DFT results

Pd5AlI2, freestanding sheet, uniaxial strain εyy = +1.5%, y in-plane and ⊥ shortest lattice vector by WC -> calculated electronic band gap 0.00 eV
ζ-Mn2N (space group Pbcn), +2.4% uniaxial strain along [001] by PBEsol -> calculated electronic band gap 0.00 eV
LiCrS2 (space group P-3m1) by HSEsol (remark: not the ground state) -> calculated electronic band gap 2.32 eV
Cs2LiInBr6 (space group Fm-3m) by r2SCAN+D3(BJ) -> calculated electronic band gap 2.08 eV
CdPbO2 (space group P4mm) by PBE0@PBE -> calculated electronic band gap 3.10 eV
cubic perovskite lead metastannate by GW (G0W0@PBE) -> calculated electronic band gap 2.85 eV [measured: PbSnO3 (Fd-3m): band gap = 2.8 eV (powder, UV-vis diffuse reflectance)]
YSc2In2N5 (space group R-3m), -1% [1-100] uniaxial strain by PW91 -> calculated electronic band gap 1.27 eV
Cr3Si-type Nb3Rh by vdW-DF-cx -> calculated electronic band gap 0.00 eV [measured: band gap = 0 eV (a metal, no gap)]
ordered Sn0.25Si0.75C (space group P3m1), ε_biax = +2% in the (0001) plane by GFN1-xTB (tight binding) -> calculated electronic band gap 2.21 eV
hexagonal indium(III) nitride, ε_biax = +0.5% in the (0001) plane by PBE+D3(BJ) (remark: doubtful: so small a gap may close between the k-points) -> calculated electronic band gap 0.02 eV [measured: unstrained InN (wurtzite, P63mc): band gap = 0.69 eV (0 K)]
PbSi5Ge4C2 (space group Cm) by r2SCAN -> calculated electronic band gap 0.00 eV
strontium titanium oxide (SrTiO3) (space group Amm2), -3% [001] uniaxial strain by LDA -> calculated electronic band gap 1.68 eV [measured: unstrained SrTiO3 (cubic perovskite, Pm-3m): band gap = 3.2 eV]
aluminium niobate (AlNbO4) (space group P-4m2) by PBEsol -> calculated electronic band gap 2.15 eV
GaAlO3 (space group R3m) by PBEsol -> calculated electronic band gap 2.66 eV [measured: GaAlO3 (alloy, R-3c): band gap = 6.45 eV (film, XPS energy-loss onset)]
ilmenite-type magnesium metastannate (space group R-3) by PBEsol -> calculated electronic band gap 2.74 eV [measured: MgSnO3 (phase not stated): optical gap = 3.38 eV (film, direct allowed, spray-deposited from 1:1 Mg:Sn solution, annealed at 500 C, Tauc plot)]
LiHP2O6 (space group R32) by HSE06@PBE -> calculated electronic band gap 5.18 eV